DFT results

At the N12 level, Cu2YGaSe4 [I-42m] (remark: doubtful) shows a hole effective mass mh* harmonically averaged over directions of 0.711 mₑ.

According to HSE06, CoNiF2Br2 [Pm] (remark: doubtful: it includes the strain energy of another functional's geometry) has a mixing enthalpy with respect to P21/m CoFBr and P21/m NiFBr of 0.994 meV per atom.

At the PET-OMAD-S (machine-learned potential) level, NbAl5 [R-3c] shows an atomic volume of 15.9 A^3/atom.

At the optPBE-vdW level, Mo3S5Se [P3m1] shows a hole effective mass mh* harmonically averaged over directions of 1.061 mₑ.

According to HSE06, SrO2 [I4/mmm] has a calculated band gap Eg of 4.68 eV.

At the CHGNet 0.3.0+D3(BJ) (machine-learned potential) level, ZnS [P3m1] shows an atomic volume of 19.6 A^3/atom. In the lab, ZnS (P63mc) shows a volume of 19.81 Å³/atom (diffraction).

According to GLLB-SC, Be3HgTe4 [P-43m] (+1.5% (110) biaxial strain) has a calculated Eg (direct) of 1.491 eV.

At the PET-OMat-S (machine-learned potential) level, InGaAl2N4 [I-42m] (-1.2% (001) biaxial strain) (remark: without LO-TO splitting) shows a highest-frequency Γ mode without LO–TO splitting of 659 1/cm.

According to PBEsol, AuSbO2 [P2_1/m] has a hole effective mass mh* harmonically averaged over directions of 1.415 mₑ, an isotropic shear modulus μ (Hill approximation) of 15.43 GPa, an isotropic Young's modulus in the Voigt–Reuss–Hill (VRH) scheme of 41.82 GPa, a maximum zone-centre phonon frequency ω_max of the modelled cell of 597.6 1/cm, a Poisson's ratio (Hill) of 0.355 and a longitudinal sound velocity vl (polycrystalline) of 2.732 km s⁻¹.

At the r2SCAN level, Ga2AlPSb2 [P3m1] (+1% biaxial strain in the (10-10) plane) (remark: without LO-TO splitting) shows a highest-frequency Γ mode without LO–TO splitting of 345 1/cm.

According to r2SCAN, Ga3AlN2SbP [Cm] (remark: doubtful: the cell and its end members may not have kept one structure) has a mixing enthalpy with respect to Cmm2 Ga3AlN2P2 and Cmm2 Ga3AlN2Sb2 of 85.51 meV per atom.

According to PET-OMat-S+D3(BJ) (machine-learned potential), CsAgCaTe2 [I-4m2] has an isotropic shear modulus μ (Hill approximation) of 10.44 GPa, an isotropic Young's modulus in the Voigt–Reuss–Hill (VRH) scheme of 26.57 GPa, an elastic stiffness constant C11 of 37.29 GPa, an elastic stiffness constant C12 of 13.15 GPa, an elastic stiffness constant C13 of 12.86 GPa and an elastic stiffness constant C33 of 25.41 GPa.

At the optPBE-vdW level, SrCaAg2Ga2 [P-3m1] (remark: without LO-TO splitting) shows a highest-frequency Γ mode without LO–TO splitting of 177 1/cm.

At the LDA level, NaLiSrSiO4 [I-4] (-3% equibiaxial strain in (001), other strain components zero) shows an orientationally averaged electronic relative permittivity εr,∞ of 3.034, a zero-frequency electronic refractive index (directional average) of 1.742 and a birefringence Δn (ne − no) of 0.024.

At the PET-MAD-S 1.6 (machine-learned potential) level, Ba4Ag2AsP [P2/m] shows a bulk modulus of 22 GPa.

At the rSCAN level, TiRuNiZn [Pmmm] (cell parameters taken from ScRuNiZn) shows a magnetic moment of 0.00 μ_B/atom.